Task: estimate the PBE+D3 result for siderite (FeCO3) (space group R-3c) (remark: D3 may have made this false).
Answer: electronic part of the relative permittivity (ε_el) 8.62

Task: estimate the RPBE result for TiOBr (space group Pmmn) (remark: it relaxed far from the starting structure).
Answer: spin magnetic moment of Ti 0.07 μB

Task: estimate the DFT-HSE06 result for claudetite (As2O3) (space group P21/c).
Answer: cell volume per atom 18.3 Å³/atom
Experiment gives it a volume of 15.41 Å³/atom (diffraction).

Q: What does PBEsol-1/2 give for Cs₂AgInCl₆ double perovskite (space group Fm3̄m) (lattice parameters and atomic positions from r2SCAN+rVV10)?
A: The calculated smallest direct gap is 2.57 eV.

Q: What does DFT-PBE give for PbCuAsS₃ (space group Pmn2₁)?
A: The unit cell dimension a is 7.701 Å, the cell length b is 8.214 Å and the unit-cell edge length c is 9.066 Å.
Experiment gives it a = 7.634, b = 8.076, c = 8.737 Å (diffraction, on the paper's own axes).

Task: estimate the AM05 result for P₂Se₅ (space group P2₁/c).
Answer: formation energy per atom -0.02 eV per atom

Q: What does DFT-r2SCAN give for cubic Sb₂O₃?
A: The calculated band gap E_g is 3.66 eV.
In the lab, it shows a band gap of 4.2 eV (senarmontite).

Task: estimate the rVV10 result for RbY(TeO₃)₂ (space group Pnma).
Answer: cell volume per atom 18.0 Å³/atom
Experimentally, it has a volume of 17.90 Å³/atom (298 K, diffraction).